DFT results

| compound | space group | case | theory | result | expt. |
|---|---|---|---|---|---|
| tetragonal CaC₂ | - | -1.5% uniaxial strain along [110] | PBE0@PBE | computed min. direct gap 4.406 eV | - |
| Ta-W compound TaW₃ | Cmmm, #65 | - | GGA-PBEsol | density of states N(E) averaged over approximately EF ± 0.2 eV 0.383 states/eV per atom; mean carrier speed at the Fermi energy 7.543 10⁵ m/s; Voigt–Reuss–Hill shear modulus 131.8 GPa; aggregate Young's modulus Y (VRH) 344.0 GPa; ν_VRH 0.305; polycrystalline P-wave velocity 4.990 km s⁻¹ | - |
| CsAu | Pm-3m | +2.4% biaxial strain in the (110) plane | SevenNet-0 (machine-learned potential) | volume per atom 43 Å^3/atom | unstrained CsAu (Pm-3m): volume = 38.71 Å³/atom (diffraction) |
| TlYTe2 | R-3m | - | LDA | formation energy -1.0 eV atom⁻¹ | - |
| WC-type HfS | P-6m2, #187 | - | revTPSS | computed E_gap 0.0 eV | - |
| Sn-Cu-In compound Sn₂CuIn | P-6m2, #187 | - | r2SCAN+D3(BJ) | density of states N(E) averaged over approximately EF ± 0.2 eV 0.394 states/eV per atom | - |
| O3-NaCoO₂ | R-3m, #166 | - | PET-OMAD-S (machine-learned potential) | B0 152 GPa | - |
| Ru-Rh-Ag-Cu compound RuRhAgCu | F-43m, #216 | - | GGA-PBEsol | volume per atom 14 Å^3/atom | - |
| antifluorite K₂Te | - | - | rSCAN | formation energy -1.2 eV atom⁻¹ | - |
| AgTlI2 | I4/mcm | - | r²SCAN | formation energy -0.7 eV atom⁻¹ | - |
| fluorite-type TiH₂ | - | at 6 GPa | GGA-PBE | density of states N(E) averaged over approximately EF ± 0.2 eV 0.562 states/eV per atom; mean carrier speed at the Fermi energy 1.944 10⁵ m/s | - |
| ZrSiC₂ | P3m1, #156 | - | GGA-PBEsol | harmonic average of the effective mass of holes over crystal directions 0.347 mₑ; Voigt–Reuss–Hill shear modulus 52.03 GPa; aggregate Young's modulus Y (VRH) 141.2 GPa; C11 270.3 GPa; C12 93.85 GPa | - |